{"formula": "SnGe3Te4", "sg": "R3m", "case": "(10-11) slab", "xc": "r²SCAN+rVV10", "surface formation energy [J/m^2]": 0.35}
{"formula": "Sc2Ti2O7", "sg": "C2/m", "case": "(111) slab", "xc": "r²SCAN+U+rVV10", "ionization energy [eV]": 6.94}
{"formula": "ilmenite-type MgGeO3", "sg": "R-3", "expt.": "volume = 9.67 Å³/atom (diffraction)", "xc": "r²SCAN+rVV10", "atomic volume [A^3/atom]": 9.6}
{"formula": "LaIn3S6", "sg": "P21/m", "xc": "r²SCAN+rVV10", "G [GPa]": 29, "Young's modulus of elasticity [GPa]": 78}